Calculated properties

SnSr₃Tl₂(010) surface (Cmmm, no. 65)
functional: DFT-r2SCAN
r2SCAN E_ads(NH₃, molecular): -0.68 eV

Bi₃NbO₇(001) surface (C222₁, no. 20)
functional: band alignment in G0W0 (on r2SCAN's bands)
remark: from the mean of two faces 1.1 eV apart; about 1.3 eV less on a face of like energy
IP (G0W0, most stable surface): 6.05 eV
depth of the G0W0 quasiparticle conduction band edge below the vacuum level: 2.86 eV

MgZnO2 (Pmc21)
functional: r2SCAN+rVV10
formation energy: -2.28 eV per atom

BiCuS₂(102) surface (Pnma, no. 62)
functional: r2SCAN+rVV10
surface energy per unit area: 0.54 J m⁻²

Ag₂AuMg(111) surface (I4/mmm, no. 139)
functional: DFT-r2SCAN
work function Φ: 4.20 eV

Bi₂MgO₆Sn (R3, no. 146)
functional: r2SCAN+rVV10
magnetic moment per atom: 0.00 Bohr magnetons per atom

DyHg₃(21-30) surface (P6₃/mmc, no. 194)
functional: DFT-r2SCAN
work function Φ: 4.03 eV

kesterite Cu₂SiTe₄Zn(101) surface
functional: DFT-r2SCAN
surface energy per unit area: 0.39 J m⁻²

Y2Zn3 (Immm)
functional: DFT-r2SCAN
bulk modulus B0: 70 GPa

Ta₂Te (P4/nmm, no. 129)
functional: DFT (LDA)
average volume per atom: 20.6 Å³/atom

C₃TiV₂ (Immm, no. 71)
functional: DFT-r2SCAN
formation energy: -0.68 eV per atom

Ag₁₆GaIn₁₅S₁₆Se₁₆ (C2, no. 5)
functional: HSEsol
magnetic moment per atom: 0.00 Bohr magnetons per atom

Ag₃P₇Sn (P2₁/m, no. 11)
functional: DFT-r2SCAN
density ρ: 4.95 g/cm3
formation energy ΔEcp relative to the most competing phases: -17 meV/atom
cohesive energy of the solid: 3.32 eV per atom

O₅Ti₂V (C2/c, no. 15)
functional: DFT-HSE06
theoretical VBM–CBM gap: 0.93 eV

ZnInAsTe (R3m)
functional: DFT-r2SCAN
ε_elec from r2SCAN: 10.18

PrMnSi2 (Cmcm)
functional: DFT-r2SCAN
formation energy: -0.64 eV per atom

CaWO4 (I41/a)
functional: DFT-r2SCAN
average volume per atom: 13.0 Å³/atom
experiment: volume 13.04 Å³/atom (298 K, diffraction)

IrO₆Sc₃(0001) surface (R-3, no. 148)
functional: DFT-r2SCAN
remark: may be polar
surface energy per unit area: 1.72 J m⁻²

Sr3Zr2O7 (Ccce)
functional: r2SCAN+rVV10
formation energy: -3.53 eV per atom

Sc3RuC4 (Immm), (100) surface
functional: r2SCAN+rVV10
work function Φ: 3.66 eV

BiInTe (Pnma, no. 62)
functional: r2SCANh
theoretical VBM–CBM gap: 1.29 eV

NZnZr₂(10-11) surface (P6₃/mmc, no. 194)
functional: DFT-r2SCAN
surface energy per unit area: 1.53 J m⁻²

A15 Nb₃Pb
functional: DFT-r2SCAN
theoretical VBM–CBM gap: 0.00 eV
experiment: band gap 0 eV (A15, a metal, no gap)

SrGe3S4 (Pm)
functional: r2SCAN+rVV10
Eb (hydrogenic donor): 11.0 meV
donor Bohr radius: 27.7 angstrom
ε_static (point-charge screening): 22.5